Formula & Space group & Case & Method & Average volume per atom [Å^3/atom] & experiment \\
\hline
rhombohedral Ir2Si3Te3 & R-3 & - & r2SCAN+D4 & 21.5 & - \\
monoclinic Sc3Si4Bi3 & P2/m & - & r2SCAN+rVV10 & 22.8 & - \\
Zr2NiN & Cmcm & - & r2SCAN meta-GGA & 14.5 & - \\
Ni3GaAs3 & Pmn21 & - & r2SCAN+rVV10 & 14.8 & - \\
trigonal FeHfNS2 & P3m1 & - & r2SCAN+rVV10 & 16.2 & - \\
monoclinic InMoO3 (indium molybdenum oxide) & Pc & - & r2SCAN meta-GGA & 13.9 & - \\
orthorhombic MnAlZrO5 (manganese aluminum zirconium oxide) & Pbam & - & r2SCAN+U & 10.1 & - \\
Ti4Ta7Mn & P42/mmc & - & r2SCAN meta-GGA & 17.7 & - \\
orthorhombic Cr3CN2 & Immm & - & r2SCAN meta-GGA & 8.9 & - \\
SrAu & Pm-3m & - & r2SCAN+rVV10 & 26.9 & SrAu (P21/m): volume 29.10 Å³/atom (diffraction) \\
orthorhombic SrCu2F6 (strontium copper fluoride) & Pmn21 & - & r2SCAN meta-GGA & 14.0 & - \\
Ti3SiO6 & P4/nmm & - & r2SCAN+U & 14.3 & - \\
orthorhombic GaRhO2(SeO3) & Pna21 & spin-restricted & r2SCAN+U+rVV10 & 10.8 & - \\
orthorhombic BaNiTe3 (barium nickel telluride) & Pnma & - & r2SCAN meta-GGA & 30.1 & - \\
triclinic LaYNi2Te5 (lanthanum yttrium nickel telluride) & P1 & - & r2SCAN+rVV10 & 30.0 & - \\
Hg4PoTe3 & P3121 & - & r2SCAN+rVV10 & 31.4 & - \\